Simulation summary

crystal	symmetry	system	theory	calculated smallest direct gap [eV]	lab value
zinc-blende ZnSe	F-43m	-1% biaxial strain in the (111) plane	HSEsol	2.401	unstrained ZnSe (sphalerite, F-43m): band gap = 2.58 eV (at Γ)
B1 strontium telluride	-	+1.6% biaxial (001) strain at constant perpendicular cell length	HSE06@PBE	3.271	unstrained SrTe (Fm-3m): smallest direct gap = 3.6 eV (optical spectroscopy)
Be2MgN2	P-3m1, no. 164	uniaxial strain ∥ [0001]: -1%	PBE0	7.381	-
CsBr2F	P4/mmm, no. 123	+3% biaxial (001) strain at constant perpendicular cell length	r²SCAN	2.243	-